First-principles data

With r²SCAN, we obtain for beta-Ni₄Mo a DOS near EF (about ±0.2 eV) of 0.983 states/eV per atom.
Calculations on InAl₂Co₅ in I4/mmm, No. 139 with HSE (remark: doubtful: the cell and its end members may not have kept one structure) yield an energy relative to the composition-weighted average of Co₅Al₃ and Co₅In₃ in their Im-3m forms of 63.46 meV per atom.
Calculations on ordered PbS₀.₅Te₀.₅ in R-3m, No. 166 with HSE yield a computed E_gap of 0.87 eV.
With r2SCAN+SOC, we obtain for Al₃PtWTi in Amm2, No. 38 a volume per atom of 15.0 Å³ per atom.
With r2SCAN+rVV10, we obtain for GeBi2Se4 in R-3m a harmonic mean of the directional hole effective masses of 0.268 m₀.
Calculations on Ru₃Ni in C2/m, No. 12 with HSE yield a lowest zone-centre optic mode frequency (negative when imaginary) of 101.0 cm^-1.
Calculations on AlVTi₂C₂ in P6₃mc, No. 186 with PET-OMat-S (machine-learned potential) yield a lowest zone-centre optic mode frequency (negative when imaginary) of 75.05 cm^-1.
Calculations on ordered Sr₀.₅Ca₀.₅S in R-3m, No. 166 (ε_biax = +1% in the (10-10) plane) with DD-RSH-CAM yield a computed E_gap of 4.05 eV.
With GGA-PBEsol, we obtain for ordered Sn₀.₁₂₅Ge₀.₇₅Si₀.₁₂₅ in P3m1, No. 156 (pressurized to 0.5 GPa) a lowest zone-centre optic mode frequency (negative when imaginary) of 40.61 cm^-1.
With EV93, we obtain for Mg3HgS4 in Cmmm a me* of 0.26 m₀.
With GGA-PBEsol, we obtain for Ti2Si in P63/mmc an energy relative to the P-62m phase of 38.09 meV per atom.
Calculations on In2Ga5N7 in I-4m2 with HSE yield a computed minimum direct energy gap of 1.871 eV.
With SevenNet-0 (machine-learned potential), we obtain for YPd5Sb in P4/mmm a volume per atom of 18.8 Å³ per atom.
With GFN1-xTB (tight binding), we obtain for AlGaPAs in R3m, No. 160 (uniaxially strained by -3% along [0001]) a lowest zone-centre optic mode frequency (negative when imaginary) of 55.33 cm^-1.
With GGA-PBEsol, we obtain for CaSrRa₂Br₈ in C2/m, No. 12 a static εr of 13.0.
With DD-RSH-CAM, we obtain for MgBa₂B₂O₆ in R-3m, No. 166 a computed E_gap of 8.37 eV.
With r²SCAN, we obtain for hexagonal NbB₂ (remark: without LO-TO splitting) an ω_max(Γ) of 796 cm^-1.
Calculations on Nb₂TiSrO₈ in C2/m, No. 12 with GGA-PBEsol yield a volume per atom of 15.6 Å³ per atom.
Calculations on NaYSTe in R3m, No. 160 with N12-SX yield a computed minimum direct energy gap of 2.869 eV.
Calculations on Zn₃S₂Te in P3m1, No. 156 with Stillinger-Weber (force field) yield a volume per atom of 22.9 Å³ per atom.
Calculations on Cu₄Au₂Pt in I4/mmm, No. 139 with GGA-PBEsol yield a formation energy of 0.02 eV per atom.
With GGA-PBEsol, we obtain for Cd₂RuZr₃ in P4/mmm, No. 123 a bulk modulus B0 of 120 GPa.
With r²SCAN, we obtain for AlGaB₂AsP₃ in Pm, No. 6 a formation energy of -0.25 eV per atom.
With GGA-PBEsol, we obtain for BaSrPd2Ga2 in P-3m1 (remark: without LO-TO splitting) an ω_max(Γ) of 190 cm^-1.
Calculations on Ti₄CN₂ in I4/mmm, No. 139 (keeping the Hf₄CN₂ lattice) with optB86b-vdW yield a computed E_gap of 0.00 eV.
Calculations on Co₃Ta in I4/mmm, No. 139 with MACE-MPA-0 (machine-learned potential) yield a volume per atom of 12.3 Å³ per atom. As measured, Co3Ta (Pm-3m) has a volume of 12.36 Å³/atom (diffraction).
Calculations on In₈P₃As₄Sb in Pm, No. 6 with PBEsol0 yield a computed E_gap of 1.04 eV.
Calculations on Ag₈La₂SrBa in Immm, No. 71 with r2SCAN+SOC (remark: doubtful: it includes the strain energy of another functional's geometry) yield a formation energy of -0.28 eV per atom.
Calculations on orthorhombic CdP₂ with GGA-PBEsol yield a lowest zone-centre optic mode frequency (negative when imaginary) of 56.19 cm^-1, a κl,avg (300 K) of 9.318 W/m-K and an average κL at 300 K (isotopically pure) of 9.517 W/m-K. In the lab, CdP2 (P43212) shows a thermal conductivity of 15 W/(m K) (single crystal, 300 K).
With r²SCAN, we obtain for Cu2ZnSnSeTe3 in Cm a lowest zone-centre optic mode frequency (negative when imaginary) of 53.54 cm^-1.
Calculations on BaCO₃ in R3m, No. 160 (ε_biax = -0.5% in the (0001) plane) with HSE yield a computed E_gap of 6.29 eV.
Calculations on ordered Cd₀.₇₅Zn₀.₂₅Te in P-43m, No. 215 with vdW-DF2 yield a volume per atom of 37.6 Å³ per atom.